{"formula": "titanium dioxide", "sg": "P-3m1", "xc": "optB88-vdW", "volume [Å³/atom]": 11.7, "measured": "TiO2 (P42/mnm): volume 10.38 Å³/atom (diffraction)"}
{"formula": "AlB3N4", "sg": "Imm2", "case": "at 4.5 GPa", "xc": "rev-vdW-DF2", "volume [Å³/atom]": 9.1}
{"formula": "cubic perovskite HfO3Sn", "case": "external pressure of 12 GPa", "xc": "GGA-PBEsol", "volume [Å³/atom]": 13.0}
{"formula": "Al2AsLaO6", "sg": "R32", "xc": "MACE-MPA-0 (machine-learned potential)", "volume [Å³/atom]": 10.7}
{"formula": "LiNa5S6", "sg": "Amm2", "xc": "GGA-PBEsol", "volume [Å³/atom]": 21.1}
{"formula": "NbO8Ti3", "sg": "C2/m", "case": "+2.4% uniaxial deformation along [100]", "xc": "GGA-PBE", "volume [Å³/atom]": 11.1}
{"formula": "NiTa2O6", "sg": "P42/mnm", "xc": "GGA-PBEsol", "volume [Å³/atom]": 11.1, "measured": "volume 11.33 Å³/atom (diffraction)"}
{"formula": "ordered RuCl1.5Br1.5", "sg": "Amm2", "xc": "rVV10", "volume [Å³/atom]": 24.6}
{"formula": "CNNbZr", "sg": "P4/mmm", "xc": "GGA-PBEsol", "volume [Å³/atom]": 11.5}
{"formula": "AlBi2O6Sc", "sg": "R3", "case": "(0001) biaxial strain, ε = +1%", "xc": "GGA-PBEsol", "volume [Å³/atom]": 12.4}
{"formula": "LiSbSe2", "sg": "I41/amd", "case": "(100) biaxial strain, ε = +0.75%", "xc": "PET-OMat-S+D3(BJ) (machine-learned potential)", "volume [Å³/atom]": 22.2}
{"formula": "Ga3In3P4Sb2", "sg": "Cm", "xc": "PET-MAD-S 1.6+D3(BJ) (machine-learned potential)", "volume [Å³/atom]": 25.2}